First-principles data

r2SCAN run on hexagonal CdGdSn (30-32) surface (No. 189) finished: surface energy σ = 0.79 J m-2
r2SCAN run on CsTbTe4 (P4/nbm) (remark: 4f levels left out) finished: calculated bandgap = 0.40 eV
r²SCAN+rVV10 run on Li2C6N9H2Cl (P1) finished: calculated bandgap = 3.10 eV
r²SCAN+U run on monoclinic CaFeLaO6Ta (No. 7) finished: net spin moment = 0.00 μB per atom
HSE06 run on Y4CuS3 (Cmmm) finished: calculated bandgap = 0.00 eV
r2SCAN run on monoclinic ZrO2 (P21/c), gap: HSE06, wavelength: 589, thickness: 500 finished: calculated Kane parameter Ep for the transition across the lowest direct bandgap = 0.52 eV
r²SCANh run on monoclinic O8Pb2Ti3 (No. 12) finished: ε∞ = 5.16, minimum optical phonon frequency at q = 0 = 73 cm⁻¹, highest Γ-point phonon frequency including LO–TO splitting = 732 cm⁻¹
r²SCAN+U run on orthorhombic CsCuO (No. 63) finished: atomic volume = 26.0 Å^3/atom [experimental value: volume 25.60 Å³/atom (diffraction)]
r2SCAN run on rhombohedral Ag3Al (No. 146) finished: net spin moment = 0.00 μB per atom
r2SCAN run on monoclinic As2Rh3Sr (No. 12) finished: atomic volume = 17.5 Å^3/atom
PBEsol run on orthorhombic Li2O6Ti3 (No. 70), wavelength: 633, thickness: 10 finished: polarization-dependent reflectance difference (633 nm) = 34 points, ⟨σ_abs⟩/V over the 400–700 nm band for a small sphere in H₂O = 7.6 μm² per μm³, ⟨σ_abs⟩/V over the 700–1350 nm band for a small sphere in H₂O = 28.1 μm² per μm³, ⟨ε2^inter⟩ (λ = 800–2500 nm) = 3.1
the Boltzmann equation for a metal (on r²SCAN's electron-phonon coupling, with PBEsol's spin-orbit correction) run on HfNb2C3 (I4/mmm), spin-orbit: if heavy finished: intrinsic (phonon-limited) resistivity ρe-ph at room temperature (r²SCAN plus SOC correction, if any) = 29.34 μΩ·cm, intrinsic (phonon-limited) resistivity along the easy transport direction at room temperature = 21.84 μΩ·cm, ρ_max/ρ_min over crystal directions = 1.62, electron λ_mfp (300 K, r2SCAN, any SOC correction applied) = 3.5 nm, r2SCAN Drude scattering time τ of electrons at room temperature, including any SOC correction = 4.2 fs, electrical resistivity of a square nanowire 8 nm wide at room temperature (r2SCAN, with any SOC correction) = 26.0 μΩ·cm
r2SCAN run on rhombohedral BiLaO3 (No. 161) finished: hydrostatic piezoelectric strain constant = 21.7 pC/N, minimum principal converse piezoelectric coefficient d with the field along the polar axis = -4.5 pC/N, maximum shear piezoelectric coefficient = 157.1 pC/N, largest squared coupling factor of the thickness-shear mode = 53.8 %
PBEsol run on NiAs-type IrSb (11-20) surface finished: workfunction = 4.92 eV
the Bethe-Salpeter equation (on r²SCAN's bands) run on triclinic Ge2O7Sn2 (No. 2) finished: BSE-calculated electron–hole binding energy of the lowest-lying spin-singlet exciton = 0.494 eV, ΔEST = 150.8 meV, lowest bright exciton oscillator strength for optimally polarised light = 0.5 per nm³, first bright exciton's total oscillator strength = 0.16 per nm³, energy of the first non-dark singlet exciton relative to the lowest singlet = 0.000 meV, first bright exciton energy above S1 = 170 meV
r²SCANh run on trigonal barium zinc niobate (No. 164) finished: static dielectric constant = 49.5 [experimental value: Ba3ZnNb2O9 (perovskite): static permittivity 41 (ceramic, 9.5 GHz, annealed in N2)]
r2SCAN run on Pd4Au3 (Immm) finished: atomic volume = 16.0 Å^3/atom
r²SCAN with independent particles and HSE06's gap, at 589 nm run on ilmenite-type zinc metatitanate (No. 148), gap: HSE06, wavelength: 589, thickness: 500 finished: refractive index at 589 nm (for photon energies below the direct gap) = 2.25, double refraction at 589 nm (if that is longer than the direct-gap wavelength) = 0.155
r2SCAN run on Sc5Tc (C2/m), (001) surface finished: surface energy σ = 1.17 J m-2
HSE06+D3 run on orthorhombic lanthanum sulfide iodide (No. 61) finished: calculated bandgap = 3.01 eV
HSE06 run on LuN (Fm-3m) finished: maximum phonon frequency ω_max at Γ (HSE06, no NAC) = 224 cm⁻¹, IR intensity of the strongest mode (HSE06) = 3786 km/mol per formula unit, volume-normalised total infrared band strength at the HSE06 level = 140.72 km/mol per Å³, HSE06-calculated ratio of the strongest infrared line's strength to the summed strength of all lines = 100 %, wavenumber of the most intense infrared band calculated with HSE06 = 224 cm⁻¹ [experimental value: LuN (Fm-3m): highest zone-centre phonon 273 cm⁻¹ (film, far-infrared FTIR)]
r²SCAN+rVV10 run on orthorhombic CoCuSc2Sn2 (No. 26) finished: calculated bandgap = 0.00 eV
r²SCAN+rVV10 run on Mg2Cd3Se5 (I-4m2) finished: ΔHf = -1.01 eV per atom
r²SCAN+U run on monoclinic MnO6Si2Zn (No. 14) finished: calculated bandgap = 3.35 eV